Computed values

Within WC, Ir$_{7}$Pd$_{2}$ [P$\bar{3}$1m] is found to have a near-Fermi-level density of states (DOS, window half-width ≈ 0.2 eV) of 1.168 states/eV per atom. HfTi$_{2}$VO$_{8}$ [C222] was studied in r²SCAN, where its a equals 5.425 Å, its length of lattice vector b equals 9.700 Å, its c-axis length equals 5.428 Å, its theoretical density equals 5.270 g/cm3, its average nearest-neighbor distance ⟨d$_{NN}$⟩ equals 1.947 Å and its smallest first-neighbour distance of vanadium equals 1.915 Å. Within HSE06, BaAgCl$_{6}$ [R$\bar{3}$m] (remark: doubtful: it includes the strain energy of another functional's geometry) is found to have a formation enthalpy of -0.94 eV atom⁻¹. Within PBEsol, Ba$_{10}$N$_{4}$SeS$_{3}$ [P1] (remark: without LO-TO splitting) is found to have a highest optical phonon frequency at Γ of 381 cm^-1. beta′-TaRu (+0.75% uniaxial strain along [001]) was studied in PBEsol, where its calculated bandgap energy equals 0.00 eV. Nb$_{3}$Zn$_{2}$ [I4/mmm] was studied in r²SCAN, where its average volume per atom equals 16.8 Å^3/atom. Within r2SCAN+rVV10, Sn$_{3}$Br$_{2}$I$_{4}$ [P$\bar{3}$m1] (at 2 GPa) is found to have an a of 4.313 Å, a c-axis length of 19.69 Å, a theoretical density of 5.357 g/cm3, an average nearest-neighbor distance ⟨d$_{NN}$⟩ of 3.060 Å, a smallest first-neighbour distance of bromine of 2.961 Å and a largest Br–ligand distance in the first coordination shell of 2.961 Å. Within SevenNet-l3i5 (machine-learned potential), WMoCo$_{8}$Al$_{2}$ [P3m1] is found to have a wavenumber of the lowest-lying optical phonon at the Brillouin zone centre (negative if imaginary) of -59.51 cm^-1. CuGa$_{2}$PS$_{2}$ [I$\bar{4}$m2] was studied in r²SCAN, where its formation enthalpy equals -0.64 eV atom⁻¹. Within HSE06, In$_{2}$Al$_{6}$As$_{6}$BiSb [Cm] (+3% shear strain between [100] and [010]) is found to have an average nearest-neighbor distance ⟨d$_{NN}$⟩ of 2.514 Å, a smallest first-neighbour distance of arsenic of 2.452 Å and a largest As–ligand distance in the first coordination shell of 2.651 Å. Within PBEsol, Mg$_{2}$HfZrN$_{4}$ [P2/m] (+1% biaxial strain in the (001) plane) is found to have an average volume per atom of 11.4 Å^3/atom. CoGa2O6 [Pnnm] (no spin) was studied in HSEsol, where its calculated bandgap energy equals 0.00 eV. Within HSEsol, Fe6Al2PN [C2/m] is found to have a maximum atom-resolved spin moment of 3.152 μB. Ni7Si [Fm-3m] was studied in SOGGA, where its formation enthalpy equals -0.27 eV atom⁻¹. CaLaRu$_{4}$Ge$_{4}$ [P4/mmm] (on the lattice of CaLaCo4Ge4) was studied in PBEsol, where its near-Fermi-level density of states (DOS, window half-width ≈ 0.2 eV) equals 0.684 states/eV per atom. PbHg$_{3}$Te$_{4}$ [Cm] was studied in r²SCAN, where its average volume per atom equals 38.6 Å^3/atom. Within PBEsol, NbRu$_{6}$Si$_{5}$ [Cmmm] is found to have an average volume per atom of 12.9 Å^3/atom. Within BEEF-vdW, Mn2Ga3 [P-3m1] (spins alternating (11-20) planes) is found to have a near-Fermi-level density of states (DOS, window half-width ≈ 0.4 eV) of 0.844 states/eV per atom and a maximum atom-resolved spin moment of 1.941 μB. Fe7Pt2Pd5 [P4/mmm] was studied in PET-OMat-S (machine-learned potential), where its isotropic shear modulus μ (Hill approximation) equals 78.99 GPa, its isotropic Young's modulus in the Voigt–Reuss–Hill (VRH) scheme equals 202.0 GPa, its elastic constant C$_{11}$ equals 283.2 GPa, its elastic constant C$_{12}$ equals 36.89 GPa, its elastic constant C$_{13}$ equals 122.3 GPa and its elastic constant C$_{33}$ equals 249.4 GPa. Within PET-MAD-S 1.6 (machine-learned potential), La$_{3}$RuGa [Fmmm] is found to have an isotropic shear modulus μ (Hill approximation) of 18.88 GPa, an isotropic Young's modulus in the Voigt–Reuss–Hill (VRH) scheme of 51.14 GPa, a Poisson's ratio from the Hill-averaged bulk and shear moduli of 0.354, a polycrystalline longitudinal sound velocity of 3.337 km/s, a v$_{t}$ (polycrystal) of 1.586 km/s and a θ$_{D}$ from the mean sound velocity of 179.3 K. Within HSE06, CrAl3 [I4/mmm] (remark: not the ground state) is found to have a near-Fermi-level density of states (DOS, window half-width ≈ 0.2 eV) of 0.234 states/eV per atom, a DOS spin polarization near E$_{F}$ of -28.51 % and a maximum atom-resolved spin moment of 3.133 μB. Sn$_{2}$BO$_{3}$Br [P321] was studied in AM05, where its formation enthalpy equals -1.57 eV atom⁻¹. Measurements on C24H12B2N4S4 (P-1) find a = 7.862, b = 8.386, c = 9.745 Å (173 K, X-ray diffraction, on the paper's own axes). C$_{24}$H$_{12}$B$_{2}$N$_{4}$S$_{4}$ [P$\bar{1}$] (at 1.5 GPa) was studied in r2SCAN+D3(BJ), where its a equals 7.622 Å, its length of lattice vector b equals 8.037 Å, its c-axis length equals 9.302 Å, its theoretical density equals 1.657 g/cm3, its average nearest-neighbor distance ⟨d$_{NN}$⟩ equals 1.231 Å and its smallest first-neighbour distance of carbon equals 1.079 Å. HfIrNiSi2 [Cccm] was studied in PBEsol, where its average volume per atom equals 14.2 Å^3/atom. CoSn$_{2}$ [I4/mcm] was studied in SCAN+rVV10, where its near-Fermi-level density of states (DOS, window half-width ≈ 0.2 eV) equals 0.449 states/eV per atom. Ga6NSb5 [P3m1] was studied in r²SCAN, where its theoretical density equals 5.533 g/cm3, its average nearest-neighbor distance ⟨d$_{NN}$⟩ equals 2.480 Å, its a equals 4.198 Å, its c-axis length equals 20.48 Å and its ⟨d$_{NN}$⟩ (Sb site, 4-fold coordination) equals 2.621 Å. LiNaBi$_{2}$Ti$_{4}$O$_{12}$ [Amm2] was studied in HSE06, where its formation enthalpy equals -2.56 eV atom⁻¹. Cd$_{4}$Mg$_{3}$S$_{2}$Se$_{5}$ [R3m] (+2.4% biaxial strain in the (11-20) plane, other dimensions held) was studied in PBEsol, where its calculated bandgap energy equals 0.00 eV. In the lab, Gd2O3 (Ia-3) shows a volume of 15.70 Å³/atom (diffraction). Within rigid-ion Morse (force field), Gd2O3 [P-4m2] is found to have an average volume per atom of 17.7 Å^3/atom. Measurements on FePd3 (Cu3Au type, Pm-3m) find an ordered moment of 2.73 μB (for Fe, 300 K, neutron diffraction and magnetization). Within SOGGA, FePd$_{3}$ [Pmmn] (spins up-up-down-down) is found to have a maximum atom-resolved spin moment of 3.207 μB and an energy difference E − E(ferromagnetic start) of 97.44 meV per Fe atom. Within r²SCAN, SnSi$_{7}$C$_{8}$ [R3m] (-1% biaxial strain in the (0001) plane) is found to have an a of 3.108 Å, a c-axis length of 62.00 Å, a theoretical density of 3.951 g/cm3, an average nearest-neighbor distance ⟨d$_{NN}$⟩ of 1.890 Å, a smallest first-neighbour distance of carbon of 1.835 Å and a largest C–ligand distance in the first coordination shell of 2.033 Å. InAlO3 [R3c] (-2% biaxial strain in the (10-10) plane) was studied in r²SCAN, where its wavenumber of the lowest-lying optical phonon at the Brillouin zone centre (negative if imaginary) equals 148.7 cm^-1, its mean high-frequency relative permittivity equals 3.849 and its static refractive index n(0) averaged over directions equals 1.962.